First-principles data

When GeSc2S4 in Cccm is calculated with r²SCAN, the energy of formation is -1.52 eV per atom. When alpha-AgSbS2 in C2/c (started as Cc) is calculated with LDA, the energy of formation is -0.26 eV per atom. Measurements on AgSbS2 (phase not stated) find a formation enthalpy of -103 kJ/mol, or -0.267 eV/atom (298 K, EMF). When HfTe in P-6m2 is calculated with GGA-PBEsol, the energy of formation is -0.75 eV per atom. We ran WC on Ni4HfSi3 in Cmm2 (remark: doubtful: it includes the strain energy of another functional's geometry) and found that its energy of formation is -0.44 eV per atom. We ran GGA-PBEsol on Cd4HgSe2Te3 in R3m and found that its energy of formation is -0.38 eV per atom. We ran RPA@r²SCAN on Ca4AgO5 in I4/m and found that its energy of formation is -2.57 eV per atom. We ran MACE-MPA-0 (machine-learned potential) on LaAlTiO5 in C2/c and found that its energy of formation is -3.33 eV per atom. When ScTaS4 in P2/m is calculated with HSE06+D3(BJ), the energy of formation is -1.60 eV per atom. We ran r²SCAN+rVV10 on HgMnBr6 in C2/m and found that its energy of formation is -0.81 eV per atom. We ran GGA-PBEsol on PdIn in P6/mmm and found that its energy of formation is -0.50 eV per atom. In experiments on PdIn (Pm-3m), the formation enthalpy is -122.8 kJ/mol (powder, 320 K, liquid-tin solution calorimetry). We ran r²SCAN on VRhPtPd in P4mm and found that its energy of formation is -0.37 eV per atom. When Ta3Nb in Cmcm is calculated with HSE (remark: doubtful: it includes the strain energy of another functional's geometry), the energy of formation is -0.01 eV per atom.